Computed values

* Y2GaAlN4 (P3m1), at p = 3 GPa: WC average volume per atom 14.1 Å³ per atom
* ZrSSe (P3m1): DFT (LDA) average volume per atom 22.5 Å³ per atom
* Cs3HI2 (P4/mmm): PBE+D3(BJ) average volume per atom 54.6 Å³ per atom
* CoAu3Cu2Sn6 (P-3m1): MACE-MPA-0 (machine-learned potential) average volume per atom 21.1 Å³ per atom
* cubic AlN (F-43m): RPBE average volume per atom 10.8 Å³ per atom [measured: AlN (P63mc): volume = 10.43 Å³/atom (diffraction)]
* MgTiO3 (P4mm): DFT-PBEsol average volume per atom 12.2 Å³ per atom [measured: MgTiO3 (R-3): volume = 10.25 Å³/atom (diffraction)]
* Sr2RuPbO6 (I4/m): DFT-PBE average volume per atom 14.5 Å³ per atom
* LiCaLaHf3O9 (P3m1): MACE-MPA-0 (machine-learned potential) average volume per atom 14.1 Å³ per atom
* InAs (Immm): PET-MAD-S 1.6 (machine-learned potential) average volume per atom 23.0 Å³ per atom [measured: InAs (F-43m): volume = 27.79 Å³/atom (diffraction)]
* Mg2CdZn2Te5 (Imm2), +0.75% isotropic strain within the (010) plane: DFT-PBEsol average volume per atom 31.5 Å³ per atom
* WMoO6 (Imma), at p = 6 GPa: DFT-r2SCAN average volume per atom 13.5 Å³ per atom
* OsRuAs4 (P2/m): PET-MAD-S 1.6 (machine-learned potential) average volume per atom 17.1 Å³ per atom